Computed values

PET-OMat-S (machine-learned potential) predicts that the hafnium titanium niobium nitride Hf3TiNb2N6 [P-3m1] (+0.75% biaxial strain in the (0001) plane) has a volume per atom of 11 Å³ per atom.
DFT (r2SCAN) gives HgZnSe2 [R3m] a volume per atom of 26 Å³ per atom.
DFT (PBE) gives sodium tetrathioarsenate (Na3AsS4) [P-421c] (-2.4% biaxial strain in the (100) plane) a volume per atom of 22 Å³ per atom.
DFT (PBE) gives R8 germanium a volume per atom of 22 Å³ per atom. Experimentally, Ge (Fd-3m) has a volume of 22.63 Å³/atom (diffraction).